Computed values

K2ThSnS4 [#10] by HISS+SOC => calculated bandgap 2.12 eV
Ba2CuNiO4 [C2/m], -1% biaxial strain in the (001) plane by SCAN0 => calculated bandgap 4.08 eV
ScPb2NbO6 [#38] by GW (G0W0 from PBE) => calculated bandgap 4.13 eV; vs lab value: ScPb2NbO6 (alloy, Pm-3m): band gap = 3.2 eV (optical absorption edge)
TaTi3Si8 [C222] by SCAN+rVV10 => calculated bandgap 0.00 eV
Y2NBr3 [#12] by r2SCAN+D3(BJ)-ATM => calculated bandgap 2.16 eV
Ga2O3 [#160], -1.5% biaxial strain parallel to (0001), zero out-of-plane strain by B1WC => calculated bandgap 3.75 eV; vs lab value: unstrained Ga2O3 (β, monoclinic): band gap = 4.8 eV (approximate)
Sr4Sb2O [#107], +2.4% biaxial strain parallel to (001), zero out-of-plane strain by DFT-PBEsol => calculated bandgap 0.96 eV
Nb2Mo3 [#139] by r2SCAN+D3(BJ)+SOC => calculated bandgap 0.00 eV
Y3GaN [Pm-3m] by vdW-DF3-opt2 => calculated bandgap 0.00 eV
Cu2InGaSe4 [#82] by DFT-HSE06 => calculated bandgap 1.10 eV
YHBrI [#186], pressurized to 1 GPa by r2SCAN+rVV10 => calculated bandgap 3.44 eV
Ta5V [#65], +2.25% biaxial strain parallel to (010), zero out-of-plane strain by HISS => calculated bandgap 0.00 eV
As2Te5 [#43] by r2SCAN0 => calculated bandgap 1.61 eV
Y2RuP [Amm2] by HSEsol => calculated bandgap 0.00 eV
LuGeTe [P4/nmm], on the lattice of ScGeTe by TM => calculated bandgap 0.00 eV
AgCuIn2Te4 [#82], pressurized to 4 GPa by PBEsol0 => calculated bandgap 1.68 eV
cubic CaGeO3 perovskite by DFT-HSE06 => calculated bandgap 2.81 eV
MgRhNi2C [P4/mmm], on the lattice of MgCoNi2C by DFT (LDA) => calculated bandgap 0.00 eV
In2Al2P3As [R3m], +2% uniaxial strain along [0001] by DFT (LDA) => calculated bandgap 0.60 eV
Mg3Zn2S4Te [P1] by DFT (LDA) => calculated bandgap 2.23 eV
Li3LuSc2Te6 [#162] by DFT-HSE06 => calculated bandgap 1.37 eV
MnCo2Al4 [R-3m] by BLYP (remark: not the ground state) => calculated bandgap 0.00 eV
InGaAl4Te6 [Cm] by HSE06+D3(BJ) => calculated bandgap 1.72 eV
Rb2ZrBr6 [#87] by B1WC => calculated bandgap 3.91 eV
Mg2PtO4 [#65] by B1WC => calculated bandgap 3.57 eV
SnSi9 [Imm2] by DFT-HSE06 => calculated bandgap 0.76 eV
BaSn2O3 [C2/c], +1.5% shear strain between [001] and [010] by DD-PBE0 => calculated bandgap 2.04 eV
CdZn2TeSe2 [#8] by DFT-HSE06 => calculated bandgap 1.87 eV
ordered Sc0.4Ga0.6N [#44], fixed Sc2Al3N5 cell by DD-r2SCANH => calculated bandgap 4.06 eV
InAlAsSb [#25], pressurized to 2 GPa by DFT-PBEsol => calculated bandgap 0.30 eV
PtNi [#166] by DFT-PBEsol => calculated bandgap 0.00 eV; vs lab value: Pt0.5Ni0.5 (alloy, disordered fcc, Fm-3m): band gap = 0 eV (a metal, no gap)
TaPd2 [#63] by DFT-HSE06 (remark: doubtful) => calculated bandgap 0.00 eV